DFT results

| formula | space group | system | functional | remark | result | expt. |
|---|---|---|---|---|---|---|
| Ni5LiP | P4/mmm | - | r2SCAN meta-GGA | - | unit-cell parameter a 3.535 Å; c 6.195 Å; calculated density 7.106 g/cm³; ⟨dNN⟩ 2.290 Å; minimum distance from Ni to its nearest neighbors 2.206 Å; maximum first-shell Ni–neighbour separation r_max 2.507 Å | - |
| monoclinic CrAsSe₄ | C2/m, monoclinic | parallel (FM) spin order | rev-vdW-DF2 | - | unit-cell parameter a 12.59 Å; unit-cell edge length b 3.617 Å; c 6.471 Å; calculated density 5.779 g/cm³; ⟨dNN⟩ 2.501 Å | - |
| triclinic C₁₀H₁₂O₈ | P1̄, triclinic | under an applied pressure of 3 GPa | r²SCAN+D3(BJ) | - | unit-cell parameter a 4.641 Å; unit-cell edge length b 6.785 Å; c 8.292 Å; calculated density 1.761 g/cm³; ⟨dNN⟩ 1.165 Å; minimum distance from C to its nearest neighbors 1.080 Å | - |
| rhombohedral CuGePS | R3m, rhombohedral | - | r2SCAN meta-GGA | - | unit-cell parameter a 3.747 Å; c 18.46 Å; calculated density 4.420 g/cm³; ⟨dNN⟩ 2.215 Å; minimum distance from S to its nearest neighbors 2.210 Å; maximum first-shell S–neighbour separation r_max 2.284 Å | - |
| trigonal zirconium hafnium platinum selenide (Zr₂Hf₂PtSe₁₀) | P3m1, trigonal | uniaxial [112̄0] strain of -1.5% | r²SCAN+rVV10 | - | unit-cell parameter a 3.752 Å; c 30.40 Å; calculated density 6.895 g/cm³; ⟨dNN⟩ 2.637 Å; minimum distance from Se to its nearest neighbors 2.514 Å; maximum first-shell Se–neighbour separation r_max 2.692 Å | - |
| rhombohedral CsO₃Cl | R3m, rhombohedral | - | GGA-PBEsol | - | unit-cell parameter a 6.344 Å; c 8.301 Å; calculated density 3.726 g/cm³; ⟨dNN⟩ 1.843 Å | a = 6.424, c = 8.254 Å, density = 3.57 g/cm³ |
| tetragonal FeSbO₄ | I4₁md, tetragonal | -2.4% equibiaxial strain in (001) | HSE06 hybrid DFT | - | unit-cell parameter a 6.386 Å; c 6.275 Å; calculated density 6.270 g/cm³; ⟨dNN⟩ 1.946 Å; minimum distance from Fe to its nearest neighbors 1.931 Å; maximum first-shell Fe–neighbour separation r_max 2.087 Å | unstrained FeSbO4 (rutile, P42/mnm): density = 6 g/cm³ (powder) |
| trigonal gallium aluminum nitride (Ga₂AlN₃) | P3m1, trigonal | - | HSE06 hybrid DFT | - | unit-cell parameter a 3.157 Å; c 15.35 Å; calculated density 5.225 g/cm³; ⟨dNN⟩ 1.916 Å; minimum distance from Al to its nearest neighbors 1.891 Å; maximum first-shell Al–neighbour separation r_max 1.910 Å | - |
| monoclinic Hf-Ti-Zn-Al compound HfTi₂Zn₂Al₂ | C2/m, monoclinic | - | r2SCAN meta-GGA | - | unit-cell parameter a 8.366 Å; unit-cell edge length b 5.838 Å; c 9.559 Å; calculated density 6.691 g/cm³; ⟨dNN⟩ 2.661 Å; angle β between the conventional lattice vectors a and c 102.6 degrees | - |
| trigonal Ni-Cu-Al compound Ni₂Cu₄Al₉ | P3̄m1, trigonal | under an applied pressure of 10 GPa | r2SCAN meta-GGA | - | unit-cell parameter a 3.990 Å; c 14.38 Å; calculated density 5.146 g/cm³; ⟨dNN⟩ 2.370 Å; minimum distance from Ni to its nearest neighbors 2.349 Å; maximum first-shell Ni–neighbour separation r_max 2.695 Å | - |
| cubic zirconium manganese sulfide (Zr₂MnS₄) | Fd3̄m, cubic | ferromagnetic order | GGA-PBEsol | - | unit-cell parameter a 10.40 Å; calculated density 4.321 g/cm³; ⟨dNN⟩ 2.373 Å | - |
| monoclinic Rh-Pt compound Rh₂Pt₅ | C2/m, monoclinic | uniaxial [100] strain of -1% | r2SCAN meta-GGA | - | unit-cell parameter a 8.640 Å; unit-cell edge length b 3.920 Å; c 6.206 Å; calculated density 18.86 g/cm³; ⟨dNN⟩ 2.726 Å; minimum distance from Pt to its nearest neighbors 2.718 Å | - |
| tetragonal lanthanum cobalt platinum silicide (LaCoPtSi₂) | P4/nmm, tetragonal | non-spin-polarized | GGA-PBEsol | - | unit-cell parameter a 4.147 Å; c 9.756 Å; calculated density 8.890 g/cm³; ⟨dNN⟩ 2.539 Å | - |
| In2GaBP4 | Pmm2 | - | HSE06 hybrid DFT | - | unit-cell parameter a 3.794 Å; unit-cell edge length b 7.626 Å; c 5.599 Å; calculated density 4.449 g/cm³; ⟨dNN⟩ 2.231 Å | - |
| orthorhombic tantalum molybdenum silicide (Ta₅MoSi₈) | Amm2, orthorhombic | - | r2SCAN meta-GGA | - | unit-cell parameter a 4.656 Å; unit-cell edge length b 4.655 Å; c 19.23 Å; calculated density 9.763 g/cm³; ⟨dNN⟩ 2.673 Å | - |
| tetragonal scandium lead tantalum oxide (ScPb₂TaO₆) | I4/m, tetragonal | under an applied pressure of 6 GPa | HSE06 hybrid DFT | - | unit-cell parameter a 5.638 Å; c 8.120 Å; calculated density 9.474 g/cm³; ⟨dNN⟩ 2.111 Å | - |
| hexagonal Ti-Ta-Cu compound Ti₂TaCu₆ | P6/mmm, hexagonal | under an applied pressure of 4.5 GPa | r2SCAN meta-GGA | - | unit-cell parameter a 7.262 Å; c 2.537 Å; calculated density 9.430 g/cm³; ⟨dNN⟩ 2.443 Å; minimum distance from Cu to its nearest neighbors 2.396 Å; maximum first-shell Cu–neighbour separation r_max 2.744 Å | - |
| Fe2ZrGe2 | I4/mmm | - | GGA-PBEsol | doubtful | unit-cell parameter a 3.792 Å; c 10.10 Å; ⟨dNN⟩ (Ge site, 5-fold coordination) 2.330 Å | - |
| CuMnO2 | P-1 | +1% biaxial strain in the (001) plane | r2SCAN meta-GGA | - | unit-cell parameter a 2.907 Å; unit-cell edge length b 3.161 Å; c 5.863 Å; calculated density 5.366 g/cm³; ⟨dNN⟩ 1.855 Å; minimum distance from Mn to its nearest neighbors 1.930 Å | CuMnO2 (triclinic distorted delafossite, C-1 setting, P-1): a = 5.575, b = 2.88, c = 5.893 Å (2 K, neutron powder diffraction, on the paper's own axes); unstrained CuMnO2 (crednerite, C2/m): density = 5380 kg/m³ |
| monoclinic Ag₂Ba₂S₂Se | C2/m, monoclinic | - | r2SCAN meta-GGA | - | unit-cell parameter a 14.88 Å; unit-cell edge length b 4.458 Å; c 6.310 Å; calculated density 5.268 g/cm³; ⟨dNN⟩ 2.730 Å; angle β between the conventional lattice vectors a and c 107.5 degrees | - |
| rhombohedral strontium bismuth selenide (Sr₃Bi₂Se₆) | R3̄m, rhombohedral | uniaxial [11̄00] strain of +1.2% | r²SCAN+D3(BJ) | - | unit-cell parameter a 4.333 Å; c 61.12 Å; calculated density 5.832 g/cm³; ⟨dNN⟩ 3.010 Å; minimum distance from Se to its nearest neighbors 2.879 Å; maximum first-shell Se–neighbour separation r_max 3.140 Å | - |
| monoclinic niobium vanadium oxide (NbVO₅) | Cc, monoclinic | uniaxial [010] strain of +2% | r2SCAN meta-GGA | - | unit-cell parameter a 12.30 Å; unit-cell edge length b 4.876 Å; c 5.472 Å; calculated density 4.683 g/cm³; ⟨dNN⟩ 1.774 Å; minimum distance from O to its nearest neighbors 1.629 Å | - |
| δ-WN | P6̄m2, hexagonal | uniaxial [0001] strain of +3% | r2SCAN meta-GGA | - | unit-cell parameter a 2.828 Å; c 2.975 Å; calculated density 15.95 g/cm³; ⟨dNN⟩ 2.208 Å; minimum distance from W to its nearest neighbors 2.208 Å; maximum first-shell W–neighbour separation r_max 2.208 Å | unstrained WN (MoC type, hexagonal, P-6m2): a = 2.899, c = 2.832 Å; unstrained WN (hexagonal, P-6m2): density = 15940 kg/m³ |
| orthorhombic ordered Hf₀.₅Zr₀.₅Ni₄As₂ | Cmmm, orthorhombic | - | r2SCAN meta-GGA | - | unit-cell parameter a 9.906 Å; unit-cell edge length b 9.933 Å; c 3.723 Å; calculated density 9.419 g/cm³; ⟨dNN⟩ 2.397 Å; minimum distance from Ni to its nearest neighbors 2.321 Å | - |
| hexagonal lithium sulfide (LiS) | P6₃/mmc, hexagonal | +4.5% equibiaxial strain in (0001) | HSE06 hybrid DFT | - | unit-cell parameter a 4.141 Å; c 9.528 Å; calculated density 1.831 g/cm³; ⟨dNN⟩ 2.398 Å; minimum distance from Li to its nearest neighbors 2.616 Å; maximum first-shell Li–neighbour separation r_max 2.731 Å | - |
| Ga4BPAs4 | Imm2 | +1% biaxial strain in the (100) plane | HSE06 hybrid DFT | - | unit-cell parameter a 3.802 Å; unit-cell edge length b 3.875 Å; c 27.98 Å; calculated density 4.998 g/cm³; ⟨dNN⟩ 2.351 Å; minimum distance from Ga to its nearest neighbors 2.383 Å | - |
| monoclinic C₂H₇NS | Cc, monoclinic | under an applied pressure of 3 GPa | HSE06+D3 | - | unit-cell parameter a 5.016 Å; calculated density 1.423 g/cm³; ⟨dNN⟩ 1.139 Å; minimum distance from C to its nearest neighbors 1.089 Å; maximum first-shell C–neighbour separation r_max 1.092 Å; relative volume change -12.82 % | C2H7NS (Cc): a = 5.187, b = 9.311, c = 8.847 Å (193 K, X-ray diffraction, on the paper's own axes) |
| monoclinic ordered Bi₂S₁.₅Te₁.₅ | Cm, monoclinic | - | r²SCAN+D3(BJ) | - | unit-cell parameter a 7.265 Å; unit-cell edge length b 4.194 Å; c 19.98 Å; calculated density 7.226 g/cm³; ⟨dNN⟩ 2.955 Å; angle β between the conventional lattice vectors a and c 96.96 degrees | - |
| rhombohedral cadmium manganese telluride (Cd₃MnTe₄) | R3m, rhombohedral | ferromagnetic order | r2SCAN meta-GGA | - | unit-cell parameter a 4.612 Å; c 44.96 Å; calculated density 5.430 g/cm³; ⟨dNN⟩ 2.805 Å | - |
| tetragonal CSe₂ | P4₂/mnm, tetragonal | under an applied pressure of 1.5 GPa | r²SCAN+rVV10 | - | unit-cell parameter a 5.183 Å; c 5.758 Å; calculated density 3.650 g/cm³; ⟨dNN⟩ 1.688 Å; minimum distance from Se to its nearest neighbors 1.688 Å; maximum first-shell Se–neighbour separation r_max 1.688 Å | - |
| cubic barium strontium scandium oxide (Ba₂SrScO₆) | Fm3̄m, cubic | under an applied pressure of 2 GPa | r2SCAN meta-GGA | - | unit-cell parameter a 8.715 Å; calculated density 5.050 g/cm³; ⟨dNN⟩ 2.277 Å; minimum distance from Sc to its nearest neighbors 2.040 Å; maximum first-shell Sc–neighbour separation r_max 2.040 Å; relative volume change -2.474 % | - |
| monoclinic ordered In₀.₇₅Ga₀.₂₅P₀.₇₅Sb₀.₂₅ | Cm, monoclinic | uniaxial [010] strain of -3% | r2SCAN meta-GGA | - | unit-cell parameter a 13.98 Å; unit-cell edge length b 4.074 Å; c 7.393 Å; calculated density 5.025 g/cm³; ⟨dNN⟩ 2.502 Å; minimum distance from P to its nearest neighbors 2.387 Å | - |